When CdIn2Se4 (space group P-42m) (+1% biaxial strain in the (001) plane) is calculated with LDA, the calculated band gap E_g is 0.73 eV. In the lab, unstrained CdIn2Se4 (α, P-42m) shows a band gap of 1.55 eV (indirect, photoconductivity). We ran LDA on Mg3As2 (space group No. 224) and found that its calculated band gap E_g is 0.70 eV. Experiment gives Mg3As2 (cubic, Ia-3) a band gap of 2.6 eV. When CuCrO2 (space group C2/m) (-0.5% biaxial strain in the (001) plane) is calculated with HSE06, the calculated band gap E_g is 3.21 eV. Experimentally, unstrained CuCrO2 (R-3m) has a band gap of 3.2 eV. We ran GW (G0W0@PBE) on 1T-HfS2 (+0.75% shear strain between [1-100] and [0001]) and found that its calculated band gap E_g is 1.79 eV. As measured, unstrained HfS2 (CdI2-type layered hexagonal, P-3m1) has a band gap of 2.01 eV (single crystal, 300 K, optical absorption). When Na3LiS4 (space group P-6m2) (-1% uniaxial strain along [0001]) is calculated with r2SCAN, the calculated band gap E_g is 1.54 eV. We ran PBEsol on monoclinic HfO2 (space group P21/c) (+1% biaxial strain in the (010) plane, other dimensions held) and found that its calculated band gap E_g is 4.05 eV. Experiment gives unstrained HfO2 (monoclinic, P21/c) a band gap of 5.7 eV. We ran PBE on La2Ti2O7 (space group No. 36) (+4.5% shear strain between [001] and [100]) and found that its calculated band gap E_g is 2.96 eV. As measured, unstrained La2Ti2O7 (monoclinic perovskite, P21) has a band gap of 3.8 eV. We ran HSE06@PBE on Ba6SnSiO10 (space group No. 121) and found that its calculated band gap E_g is 3.47 eV. We ran PBE on ordered Cd0.25Mg0.75S (space group No. 156) and found that its calculated band gap E_g is 2.23 eV. When KCuSeO6 (space group No. 149) (at 12 GPa) is calculated with PBEsol+D3(BJ), the calculated band gap E_g is 0.77 eV. When ZnSnO2 (space group No. 99) is calculated with LDA+U, the calculated band gap E_g is 1.39 eV. We ran HSE06 on KNa2LiO2 (space group I4mm) and found that its calculated band gap E_g is 3.02 eV. When HfSnS2Se2 (space group P3m1) (+2% biaxial strain in the (0001) plane) is calculated with GW (G0W0@PBE), the calculated band gap E_g is 0.99 eV. We ran GW (G0W0@PBE) on MoSeTe (space group No. 187) (+0.75% uniaxial strain along [1-100]) and found that its calculated band gap E_g is 0.93 eV. We ran LDA on Ag3In4 (space group I4/mmm) (+3% biaxial strain in the (001) plane) and found that its calculated band gap E_g is 0.00 eV. We ran SCAN on a two-dimensional structure of BiIn2SbTe6 (-2% uniaxial strain along a shortest lattice vector) and found that its calculated band gap E_g is 0.24 eV. We ran PBE+D3+SOC on matlockite-type SrFBr (space group No. 129) and found that its calculated band gap E_g is 5.00 eV. When Ca2Si2Se3Te3 (space group No. 8) is calculated with PBE, the calculated band gap E_g is 0.00 eV. When InGaAlN3 (space group P3m1) (+0.75% biaxial strain in the (0001) plane) is calculated with PBE, the calculated band gap E_g is 0.72 eV. When a two-dimensional structure of ordered InSe0.5S0.5 is calculated with HSE06, the calculated band gap E_g is 2.39 eV. We ran HSE03 on GeSe (space group No. 186) and found that its calculated band gap E_g is 1.15 eV. When GeSe (Pnma) is measured, the band gap is 1.0 eV (single crystal, optical absorption). When a sheet of W2SSe3 (+3% uniaxial strain in its plane, at right angles to a shortest lattice vector) is calculated with HSE06@PBE, the calculated band gap E_g is 1.92 eV. When ScTlS2 (space group No. 194) (+2.4% biaxial strain in the (10-10) plane) is calculated with GW (G0W0@PBEsol), the calculated band gap E_g is 1.47 eV. Experiment gives unstrained ScTlS2 (P63/mmc) a band gap of 1.51 eV (optical). We ran r2SCAN on Mn3WP2As2 (space group No. 6) (+3.6% biaxial strain in the (001) plane, other dimensions held) and found that its calculated band gap E_g is 0.00 eV. We ran PBE+D3 on Al2PAs (space group P3m1) (-1.5% biaxial strain in the (11-20) plane) and found that its calculated band gap E_g is 1.39 eV. When W2CoAl5 (space group No. 123) (+1% uniaxial strain along [100]) is calculated with PW91, the calculated band gap E_g is 0.00 eV. When TiWO5 (space group Pm) (at 2.5 GPa) is calculated with PBEsol, the calculated band gap E_g is 1.31 eV. When TaVN2 (space group No. 187) (-1.2% biaxial strain in the (10-10) plane) is calculated with WC, the calculated band gap E_g is 0.00 eV. We ran B3LYP on CsFeS2 (space group Immm) and found that its calculated band gap E_g is 2.77 eV. We ran PBE0@PBE on CuPt-ordered Ga0.5Al0.5As (+3.6% uniaxial strain along [0001]) and found that its calculated band gap E_g is 2.04 eV. When Ba2ZnS3 (space group No. 62) (-1.5% biaxial strain in the (001) plane) is calculated with HSE06@PBE, the calculated band gap E_g is 3.00 eV. When unstrained Ba2ZnS3 (Pnma) is measured, the band gap is 3.18 eV (powder, optical absorption spectrum). We ran PBE on Zr4O7Te (space group No. 25) (+2.4% uniaxial strain along [010]) and found that its calculated band gap E_g is 0.00 eV.